| crystal | symmetry | case | measured | method | remark | computed band gap [eV] |
|---|---|---|---|---|---|---|
| In2SeS | Pmn21, No. 31 | - | - | GW (G₀W₀@PBE) | - | 1.24 |
| Ge4H | - | nanosheet, Cl-terminated in place of the outermost H | - | DFT (PBEsol) | - | 0.00 |
| TiMoN2 | P-3m1 | (10-10) surface, 9.8 Å film | - | r²SCAN+SOC | - | 0.00 |
| SiAs2O7 | P21/c, No. 14 | - | - | DFT (PBEsol) | - | 2.35 |
| TaLaO4 | P2/c, No. 13 | (010) surface, 5.7 Å thick film | - | HSE06@PBE | - | 6.38 |
| AlScYN3 | Imm2, No. 44 | - | - | PBEsol0 | - | 2.23 |
| Al3Pt2 | P-3m1, No. 164 | (10-10) surface, 3.6 Å thick film | - | DFT-LDA | - | 0.00 |
| GaB2As3 | Cmc21, No. 36 | - | - | DFT (PBEsol) | - | 0.80 |
| Al2CuAg | P4mm, No. 99 | (110) surface, 8.0 Å thick film | - | r2SCAN meta-GGA | - | 0.00 |
| α-TeO2 | - | (001) surface, 9.3 Å thick film | bulk TeO2 (P41212): band gap 3.58 eV (powder, 295 K, diffuse reflectance) | DFT-LDA | - | 2.41 |
| CdBiS2Br | C2/m | (110) surface, 7.8 Å film | - | HSE03 | - | 2.67 |
| VMo3S8 | Pm | - | - | vdW-DF-cx | - | 0.00 |
| W2Mo2SeSTe6 | Pm | - | - | HSE06@PBE | - | 1.12 |
| GeP | C2/m, No. 12 | nanosheet, thickness of 2 layers | bulk GeP (C2/m): band gap 0.9 eV | PBE0@PBE | - | 1.81 |
| KNaCl2 | R-3m, No. 166 | (11-20) surface, 8.5 Å thick film | - | HSE06@PBE | - | 5.65 |
| KFe2S3 | Cmcm | (110) surface, 20.0 Å film | - | r2SCAN meta-GGA | doubtful | 0.00 |
| Zn3SSe2 | Cmc21 | - | - | DFT (PBEsol) | - | 1.56 |
| Li4NH | I41/a, No. 88 | (110) surface, 6.8 Å thick film | - | LAK | - | 1.87 |
| TiCuLi2NaSe4 | P-42m, No. 111 | - | - | HSE06 hybrid DFT | - | 2.58 |
| Fe | Fm-3m, No. 225 | (110) surface, 6.0 Å thick film | bulk Fe (Im-3m): band gap 0 eV (a metal, no gap) | PW91 | doubtful | 0.00 |
| otavite (CdCO3) | - | - | - | HSE06@PBE | - | 4.37 |
| BaSeS | Cc, No. 9 | - | - | HSE06 hybrid DFT | - | 2.07 |
| cooperite (PtS) | - | - | band gap 0.64 eV (thermal gap) | PBE0 | - | 2.22 |
| HgCd2S2Se | Cm, No. 8 | (010) surface, 4.1 Å thick film | - | DFT (PBE) | - | 2.03 |